beta-silicon nitride by GLLB-SC → calculated minimum direct energy gap 7.443 eV [experimental value: Si3N4 (cubic spinel, Fd-3m): band gap 4.8 eV (powder, soft X-ray absorption and emission spectroscopy)]
zirconium molybdate in P$\bar{3}$m1, trigonal by HSE06@PBE → calculated minimum direct energy gap 5.021 eV
MgZnO2 in I41/amd, (001) surface, 6.4 Å film by DFT-LDA → calculated minimum direct energy gap 2.857 eV [experimental value: MgZnO2 (alloy, P63mc): band gap 4.5 eV (film)]
corundum-type indium oxide in R$\bar{3}$c, rhombohedral, (0001) face, film 7.4 angstroms in thickness by GLLB-SC → calculated minimum direct energy gap 3.359 eV [experimental value: bulk In2O3 (cubic, Ia-3): band gap 2.8 eV (direct)]
LiBiSeTe in Pmn21, (100) surface, 4.5 Å film by DFT-LDA → calculated minimum direct energy gap 1.169 eV
ordered W$_{0.5}$Mo$_{0.5}$S$_{1.25}$Se$_{0.75}$ in Cm, monoclinic by HSE06@PBE → calculated minimum direct energy gap 1.991 eV
diamond cubic Si in Fd-3m by HSE06@PBE → calculated minimum direct energy gap 3.291 eV [experimental value: smallest direct gap 3.4 eV (298 K, at Γ)]
ordered In$_{0.5}$Ga$_{0.25}$Al$_{0.25}$P in Cm, monoclinic by HSE06 hybrid DFT → calculated minimum direct energy gap 2.084 eV